1. Fe5RhB2O12 (space group P2_1/m): r2SCAN+U oxygen evolution overpotential η 1.04 V, ΔG_O* − ΔG_OH* 2.27 eV, free energy of adsorption ΔG_ads of OH 1.35 eV
2. CuTe (space group P-3m1), no spin: r2SCAN enthalpy of formation 0.01 eV/atom [expt.: CuTe (Pmmn): formation enthalpy = -23.6 kJ/mol, or -0.1223 eV/atom (powder, 298 K, emf)]
3. Na2MgNb4O8 (space group P2/m): r2SCAN bulk modulus K 169 GPa
4. Ti16Ge7WO48 (space group P222): HSE06 (remark: the magnetic order is undecided) magnetic moment per atom 0.03 μ_B/atom
5. Li2TeO4 (space group P4_122): G0W0 with spin-orbit coupling computed energy band gap 5.63 eV
6. Ba6PbCo2W3O18 (space group P-3m1): HSE06 computed Eg^dir 3.38 eV
7. Mn2RhAu (space group P4/nmm): r2SCAN computed energy band gap 0.00 eV
8. B3C3N2 (space group P-6m2): r2SCAN magnetic moment per atom 0.00 μ_B/atom